First-principles data

Q: What does r2SCAN give for In8TeSeS2 (No. 8)?
A: The DOS within ~0.4 eV of EF is 0.262 states/eV per atom and the excess enthalpy over a mechanical mixture of C2/m In4TeS and C2/m In4SeS is 2.822 meV per atom.

Task: estimate the HLE17 result for Hf2FeCu (No. 123).
Answer: DOS within ~0.2 eV of EF 0.879 states/eV per atom, Fermi-surface average of vF 3.495 10⁵ m/s, spin polarisation near the Fermi level -13.23 % and highest spin magnetic moment among all atomic sites 1.812 μB

Task: estimate the r2SCAN result for the (100) surface of SrMoNiP2 (I-4m2) (7.8 Å film).
Answer: surface energy γ 1.41 J m-2

Q: What does PET-OMat-S (machine-learned potential) give for a substitutional nickel impurity at the gold site (Ni(Au)) (4-fold site) in BaAu2GaAl (No. 67) (sublattice concentration 1/12)?
A: The substitutional energy is 0.82 eV.

Q: What does SOGGA give for Sr2Pt4Ga3Sb (P-4m2)?
A: The DOS within ~0.4 eV of EF is 0.426 states/eV per atom.

In experiments on undoped SrHfO3 (cubic perovskite, Pm-3m), the band gap is 6.1 eV.
Q: What does evGW0@r2SCAN give for a substitutional platinum impurity at the hafnium site (Pt(Hf)) in tetragonal perovskite strontium hafnate (dopant: Pt, 25%)?
A: The theoretical width of the largest electronic gap close to EF is 4.149 eV and the theoretical E_LUMO − E_HOMO is 4.149 eV.

Task: estimate the SG4 result for the (001) surface plane of Au2Cu3 (No. 71) (d_slab = 14.6 Å).
Answer: work function φ 4.78 eV

Task: estimate the HSE06 result for Co3SiGe3 (No. 8).
Answer: mean atomic volume 13.2 Å^3/atom

Task: estimate the GAM result for Ca3Ga2Ge2 (Immm).
Answer: DOS within ~0.2 eV of EF 0.343 states/eV per atom

Experimentally, DyCuAs2 (P4/nmm) has a volume of 18.57 Å³/atom (295 K, diffraction).
Q: What does PBEsol give for DyCuAs2 (No. 129)?
A: The mean atomic volume is 18.1 Å^3/atom.

Task: estimate the HSE12 result for a (101) film of Sr2YCu3O6 (about 11 Å thick (on the ordered crystal's own axes), with Au for the outermost Cu) (remark: doubtful: this k-mesh is coarse for a metal).
Answer: work function φ 5.26 eV

Task: estimate the HSE06 result for Hf3TiCr2Si4 (No. 38).
Answer: E_form -0.49 eV per atom

Task: estimate the rev-vdW-DF2 result for a substitutional tellurium impurity at the selenium site (Te(Se)) (site 1 of 3) in a sheet of Hf2SSe3 (sublattice concentration 1/18).
Answer: E_vac − E_VBM 5.85 eV

Task: estimate the vdW-DF-C09 result for the (010) surface plane of Ta2W4Mo (No. 8) (d_slab = 9.0 Å).
Answer: theoretical bandgap energy 0.00 eV

Task: estimate the LDA result for a thin film exposing the (110) face of PtPdCu2 (roughly 8 Å in thickness, outermost Cu sites occupied by Au) (remark: doubtful).
Answer: DOS within ~0.2 eV of EF 0.989 states/eV per atom

Task: estimate the r2SCAN+rVV10 result for an atomically thin sheet of GeS (germanium monosulfide) (No. 156) (5-layer stack).
Answer: cleaving energy 0.38 J m-2